DFT (r2SCAN) gives intermetallic Hf₅Ga₄ (space group P6₃/mcm) a volume of 18.7 Å³/atom.
DFT-PBEsol gives ruthenium cobalt silicide (Ru₂Co₃Si₁₀) (space group R3̄m) (pressure: 5 GPa) a volume of 13.1 Å³/atom.
SG4 gives intermetallic TaWIrRh₅ (space group Amm2) a volume of 14.1 Å³/atom.
DFT-PBEsol predicts that Ag7Ge (space group Fm-3m) (+1% biaxial strain in the (001) plane) has a volume of 16.8 Å³/atom.
optB88-vdW gives TiNiGa (space group P-62m) a volume of 13.9 Å³/atom. In experiments on TiNiGa (P-62m), the volume is 14.08 Å³/atom (diffraction).
PET-OMat-S (machine-learned potential) predicts that Ge7C (space group Pmm2) (+3% biaxial strain in the (010) plane) has a volume of 21.4 Å³/atom.
DFT-PBEsol gives B₅PAs₃Sb (space group R3m) (biaxially strained by +3% in the (101̄0) plane) a volume of 14.8 Å³/atom.
HSE06+D3 predicts that Ca2Al2Te5 (space group P-3m1) (+0.8% biaxial strain in the (0001) plane) has a volume of 33.3 Å³/atom.
DFT-PBEsol gives hafnium zirconium nickel arsenide (HfZrNi₈As₄) (space group Cmmm) (biaxially strained by +1% in the (100) plane) a volume of 13.1 Å³/atom.
BEEF-vdW predicts that intermetallic TiNi₂Zn (space group P4/mmm) has a volume of 13.1 Å³/atom.
DFT-PBEsol gives LiBa2CuP2 (space group P-6m2) a volume of 23.6 Å³/atom.
SevenNet-0 (machine-learned potential) predicts that Heusler GaRu₂Ti has a volume of 14.3 Å³/atom.
WC gives strontium tin selenide (SrSnSe₂) (space group P4/mmm) a volume of 28.1 Å³/atom.
r2SCAN+rVV10 predicts that Ni2Ag6In (space group Immm) has a volume of 15.8 Å³/atom.
DFT-PBEsol gives Cs2MnF4 (space group I4/mmm) (remark: not the ground state) a volume of 19.4 Å³/atom.
r2SCAN+D3(BJ) predicts that C₈H₈O₂Te₂ (space group P1̄) (biaxially strained by -0.5% in the (001) plane) has a volume of 11.4 Å³/atom.
DFT-PBEsol predicts that In₆N₃PAs₂ (space group P3m1) has a volume of 20.8 Å³/atom.
DFT-PBEsol predicts that PuSi3 (space group Pm-3m) (remark: not the ground state) has a volume of 15.8 Å³/atom.
DFT (r2SCAN) gives IrCo4Ni2 (space group R3m) (-3% biaxial strain in the (0001) plane) a volume of 11.0 Å³/atom.
r2SCAN+D3(BJ) gives Al₂Cd₂Se₃Te₂ (space group P3̄m1) (biaxially strained by +1.5% in the (0001) plane) a volume of 27.7 Å³/atom.
HSEsol gives intermetallic RuPtRhAl (space group F4̄3m) a volume of 13.8 Å³/atom.
DFT-PBEsol gives In3Ga3P2Sb3As (space group P1) a volume of 27.3 Å³/atom.
rev-vdW-DF2 gives PtNbS₂Se₂ (space group Cm) a volume of 20.4 Å³/atom.
DFT-PBEsol gives Sr2CdSb2 (space group Cmc21) a volume of 32.7 Å³/atom.